DFT results

Within PBE+D3(BJ), the (11-20) surface of SrCaSTe in R3m (8.8 Å film) is found to have an electron affinity of 2.4 eV.
Experiment gives Ta2O5 (phase not stated) an electron affinity of 3.3 eV. The (010) surface plane of Ta$_{2}$O$_{5}$ (ditantalum pentoxide) in #65 (6.6 Å thick film) was studied in RPBE, where its electron affinity equals 3.5 eV.
Within HSE06@PBE, a film, in (001) orientation, of LiF (lithium fluoride) (t ≈ 10 Å, outermost Li atoms replaced with Na) is found to have an electron affinity of 0.7 eV.
Within vdW-DF-cx, a (001) film of AgCl (about 11 Å thick, with Li for the outermost Ag) is found to have an electron affinity of 3.3 eV.
Experimentally, PbTe (Fm-3m) has an electron affinity of 4.6 eV (photoemission). The (001) surface plane of rock-salt lead monotelluride in #225 (19.7 Å thick film) was studied in r2SCAN, where its electron affinity equals 3.5 eV.
In experiments on AlAs (zincblende, F-43m), the electron affinity is 3.5 eV (298 K). The (110) surface plane of zinc-blende aluminium arsenide (10.1 Å thick film) was studied in PBE, where its electron affinity equals 4.5 eV.
Within HSE06@PBE, the (001) surface plane of MgGeO$_{3}$ (magnesium metagermanate) in #12 (18.7 Å thick film) is found to have an electron affinity of 3.4 eV.
The (010) surface plane of Sn$_{2}$Si$_{3}$CGe$_{4}$ in #8 (3.9 Å thick film) was studied in r²SCAN+D3(BJ), where its electron affinity equals 4.3 eV.
Within HSE06@PBE, a nanosheet of ZrSn$_{3}$S$_{8}$ in #10 (2-layer) is found to have an electron affinity of 5.5 eV.
The (11$\bar{2}$0) surface plane of SnGe$_{2}$ in #164 (4.3 Å film with H-terminated surfaces) was studied in PBE, where its electron affinity equals 3.5 eV.
A nanosheet of BiSbS$_{3}$ in #12 (1L) was studied in PBEsol+D3, where its electron affinity equals 5.2 eV.
Within PBE0@PBE, a sheet of WSSe in R3m (2 layers) (remark: doubtful) is found to have an electron affinity of 4.0 eV.